{"formula": "tetragonal Sn5PbO6", "sg": "P4mm", "case": "biaxially strained by +1.5% in the (001) plane", "xc": "PBE0@PBE", "calculated energy band gap [eV]": 1.55}
{"formula": "α-quartz SiO2", "xc": "PBEsol+D3(BJ)", "calculated energy band gap [eV]": 5.81, "observed": "band gap 9.0 eV (quartz, approximate)"}
{"formula": "trigonal CrMo2WN4", "sg": "P3m1", "case": "-1.5% (0001) biaxial strain, out-of-plane dimension fixed", "xc": "WC", "remark": "doubtful", "calculated energy band gap [eV]": 0.00}
{"formula": "CsBa2PI2", "sg": "P-6m2", "case": "on the lattice of CsBa2PBr2", "xc": "PBEsol+D3(BJ)", "calculated energy band gap [eV]": 0.90}
{"formula": "Mo2Ga3", "sg": "P4/m", "case": "on the lattice of Ta2Ga3", "xc": "DFT-PBEsol", "calculated energy band gap [eV]": 0.00}
{"formula": "tetragonal GeHfO2S", "sg": "P4/mmm", "xc": "HSE06@PBE", "calculated energy band gap [eV]": 1.65}
{"formula": "SrMnO3", "sg": "I4/mcm", "xc": "DFT-PBEsol", "calculated energy band gap [eV]": 0.42, "observed": "SrMnO3 (4H hexagonal perovskite, P63/mmc): band gap 2.5 eV (film, UV-Vis transmission)"}
{"formula": "trigonal Mo2S2SeTe", "sg": "P3m1", "xc": "PBE+D3(BJ)", "calculated energy band gap [eV]": 0.32}
{"formula": "monoclinic GaInSb2", "sg": "Cm", "xc": "optB86b-vdW", "calculated energy band gap [eV]": 0.00, "observed": "Ga0.5In0.5Sb (alloy, F-43m): band gap 0.43 eV"}
{"formula": "trigonal PtRb2C2", "sg": "P-3m1", "xc": "HSE06@PBE", "calculated energy band gap [eV]": 1.85}
{"formula": "hexagonal CuMgO2", "sg": "P-6m2", "case": "biaxially strained by -1% in the (0001) plane", "xc": "DFT-PBEsol", "calculated energy band gap [eV]": 0.00}
{"formula": "monoclinic Ga3LuO6", "sg": "Cm", "case": "biaxially strained by +1.2% in the (010) plane", "xc": "PBE+D3(BJ)", "calculated energy band gap [eV]": 2.00}
{"formula": "cubic BaF2", "sg": "Fm-3m", "xc": "GW (G0W0@PBE)", "calculated energy band gap [eV]": 9.45, "observed": "band gap 10.6 eV (probably a direct gap, at 298 K, by two-photon absorption)"}
{"formula": "Hf3Ti5Si8", "sg": "Pm", "case": "+0.5% biaxial strain in the (001) plane", "xc": "DFT-PBE", "calculated energy band gap [eV]": 0.00}
{"formula": "Si5C4Ge", "sg": "I-4", "xc": "HSE06@PBE", "calculated energy band gap [eV]": 1.63}
{"formula": "orthorhombic Pb2Cs2F3Br3", "sg": "Pmm2", "xc": "DFT-PBEsol", "calculated energy band gap [eV]": 2.81}